First-principles data

As measured, unstrained O2Ti (P42/mnm) has a volume of 10.41 Å³/atom (diffraction). We ran MACE-MPA-0 (machine-learned potential) on rutile O2Ti (under uniaxial strain of +3% in the [110] direction) and found that its volume per atom is 11 A^3/atom.

We ran GGA-PBE on Al2CoNi2Ti in P3m1 and found that its volume per atom is 12 A^3/atom.

As measured, unstrained MoN (P63mc) has a volume of 10.01 Å³/atom (diffraction). When delta-MoN in P6_3mc (+1.5% isotropic strain within the (0001) plane) is calculated with DFT-LDA, the volume per atom is 10 A^3/atom.

When AlCu2Pt in Cmmm is calculated with EAM (force field) (remark: doubtful: it relaxed to a cell whose proportions differ from the given one's by over 8%), the volume per atom is 13 A^3/atom.

We ran GGA-PBEsol on O4SiSn in P6_3mc and found that its volume per atom is 22 A^3/atom.

We ran r²SCAN on LuNbO4 in P-4m2 (external pressure of 16 GPa) and found that its volume per atom is 10 A^3/atom.

Experiment gives unstrained O7Sc2Si2 (C2/m) a volume of 11.47 Å³/atom (diffraction). When thortveitite (O7Sc2Si2) in C2/m (+2% isotropic strain within the (001) plane) is calculated with GGA-PBE, the volume per atom is 12 A^3/atom.

When S3W in Pm-3m (+3% isotropic strain within the (001) plane) is calculated with GFN1-xTB (tight binding), the volume per atom is 27 A^3/atom.